First-principles data

LAK gives substitutional Ge on the Te site in NiAs-type MgTe in P6₃/mmc, No. 194 (6.25% Ge doping) a M_tot per cell of 2 μ_B and a largest single-site spin moment (m_max) of 0.524 μ_B.
DFT-HSE06 gives substitutional Ti on the Cr site in KCrS₂ in R3m, No. 160 (1 out of 7) (remark: doubtful) a computed largest energy gap near the Fermi level of 1.931 eV.
HSEsol gives the (11-20) KZnSb surface in P-6m2, No. 187 (slab thickness = 6.7 Å) an ionization energy of 4.10 eV.
LDA (VWN) predicts that substitutional Pd on the Si site (site 1 of 4) in 8H-SiC (12.5% Pd doping) (remark: doubtful) has a M_tot per cell of 0.171 μ_B and a largest single-site spin moment (m_max) of 0.055 μ_B.
r2SCAN+D3(BJ) gives HfTaSe2Te2 in Cm an electronic density of states near the Fermi level (within about 0.2 eV) of 0.434 states/eV per atom.
DFT-r2SCAN predicts that the (010) surface of BaAu2GeTe4 in I222 (4.0 Å film) has a surface energy γ of 0.19 J m⁻².
DFT-r2SCAN predicts that Fe3Sn in Fm-3m has an electronic density of states near the Fermi level (within about 0.4 eV) of 0.821 states/eV per atom, a spin polarisation near the Fermi level of -60.01 %, a c11 of 86.39 GPa, a c12 of 167.2 GPa, a c44 of 23.77 GPa and a largest single-site spin moment (m_max) of 2.791 μ_B. When Fe3Sn (P63/mmc) is measured, the ordered moment is 2.2 μB (for Fe, saturation magnetisation).
DFT-HSE06 gives substitutional As on the O site (5-fold site) in Cs₃ReO₄ in Imm2, No. 44 (6.25% As doping) (remark: doubtful) a computed largest energy gap near the Fermi level of 1.349 eV.
DFT-r2SCAN predicts that La₂Ir₂AlGa₂ in Cm, No. 8 has a mean atomic volume of 20.8 Å³/atom.
DFT-PBEsol gives a thin film exposing the (10-10) face of YbZnPb (thickness of about 8 Å, with substitution of the outermost Zn by Li) (remark: doubtful) an electronic density of states near the Fermi level (within about 0.2 eV) of 2.849 states/eV per atom.
PET-OMAD-S (machine-learned potential) predicts that the (11-20) LaAu₂AgAl₂ surface in P-3m1, No. 164 (slab thickness = 11.0 Å) has a surface energy γ of 1.09 J m⁻².
DFT-PBEsol gives the (010) CaGa₄ surface in C2/m, No. 12 (slab thickness = 9.1 Å) a surface energy γ of 0.99 J m⁻².